DFT results

formula & symmetry & case & theory & remark & result & measured \\
\hline
Ga2NP & P3m1 & - & DFT (PBEsol) & - & bulk elastic modulus 111 GPa & - \\
GaAs & - & -2.4% axial strain in the [110] direction & DFT (PBEsol) & - & volume per atom 22.4 A^3/atom & unstrained GaAs (F-43m): volume = 22.59 Å³/atom (diffraction) \\
MgSiS$_{3}$ & R-3 & - & PET-OMAD-S (machine-learned potential) & - & single-crystal elastic constant C44 38.99 GPa; isotropic Poisson ratio (VRH) 0.278; isotropic aggregate V$_{P}$ 7.154 km s⁻¹; transverse sound velocity v$_{t}$ of the polycrystalline aggregate 3.966 km s⁻¹; θ$_{D}$^el 506.1 K & - \\
HfMoCN & P3m1 & - & PW91 & - & density of states N(E) averaged over approximately E$_{F}$ ± 0.2 eV 0.368 states/eV per atom; mean magnitude of the group velocity on the Fermi surface 3.486 10⁵ m/s & - \\
RuCuAl$_{4}$ & I422 & - & optB88-vdW & - & density of states N(E) averaged over approximately E$_{F}$ ± 0.2 eV 0.517 states/eV per atom & - \\
defect chalcopyrite CdGa$_{2}$S$_{4}$ & - & - & HSE06@PBE & - & calculated direct band gap 3.272 eV & smallest direct gap = 3.25 eV (thiogallate, 300 K, forbidden transition, optical) \\
rock-salt PbSe & Fm-3m & biaxial ε$_{∥}$ = +2.25%, (001) plane & DFT (PBEsol) & without LO-TO splitting & top zone-centre optical mode 55 1/cm & unstrained PbSe (NaCl type, Fm-3m): zone-centre TO phonon = 44 cm⁻¹ (77 K) \\
Ir$_{2}$CS & P6$_{3}$/mmc & - & DFT (PBEsol) & without LO-TO splitting & top zone-centre optical mode 380 1/cm & - \\
half-Heusler MgPdSb & F-43m & - & revTPSS & - & volume per atom 20.6 A^3/atom & - \\
zinc-blende ZnS & F-43m & - & DFT (PBEsol) & - & bulk elastic modulus 79 GPa & bulk modulus = 77.6 GPa (zincblende) \\
CaO & - & - & DFT (PBEsol) & - & bulk elastic modulus 116 GPa & bulk modulus = 112.5 GPa (rock salt, 298 K, adiabatic, from single-crystal elastic constants, ultrasonic pulse) \\
half-Heusler ScNiSb & - & biaxial ε$_{∥}$ = -0.5%, (111) plane & DFT (PBEsol) & - & calculated band gap 0.24 eV & unstrained ScNiSb (F-43m): band gap = 0.38 eV (Arrhenius fit of resistivity) \\
B3 AlP & - & biaxial ε$_{∥}$ = -3%, (001) plane & DFT (PBE) & - & ΔE vs. the undeformed cell 15.82 meV atom⁻¹; average of the two in-plane principal stresses (tension taken as positive) -4.177 GPa & - \\
AlBP$_{2}$ & P3m1 & - & DFT (PBE) & without LO-TO splitting & top zone-centre optical mode 685 1/cm & - \\
Al & - & biaxial ε$_{∥}$ = +1.6%, (111) plane & DFT (PBE) & - & density of states N(E) averaged over approximately E$_{F}$ ± 0.2 eV 0.395 states/eV per atom; mean magnitude of the group velocity on the Fermi surface 14.82 10⁵ m/s; orientationally averaged unscreened plasma frequency 12.47 eV; Drude ħω_p (ab-plane component) 12.62 eV; intraband plasma energy for polarisation parallel to the c axis 12.14 eV; direction-averaged ρλ 5.026 10⁻¹⁶ Ω m² & unstrained Al (Fm-3m): plasma energy = 14.8 eV, plasma energy = 15.2 eV (from fit of measured dielectric function to free-electron model, optical), product of resistivity and mean free path = 7.6 10⁻¹⁶ Ω m² (single crystal, by Fuchs' model, residual resistivity against thickness); unstrained Al (fcc, Fm-3m): plasma energy = 14.75 eV (optical) \\
rock-salt SrSe & Fm-3m & +1.5% uniaxial strain along [001], other dimensions held & GW (G0W0@PBEsol) & - & calculated direct band gap 4.079 eV & unstrained SrSe (NaCl type, Fm-3m): smallest direct gap = 4.47 eV (single crystal, 2 K, direct gap at X point) \\